- L12 FeNi₃: r2SCAN+SOC net magnetic moment μ 1.31 μB/atom; vs experimental value: saturation moment per atom = 1.183 μB (magnetic induction)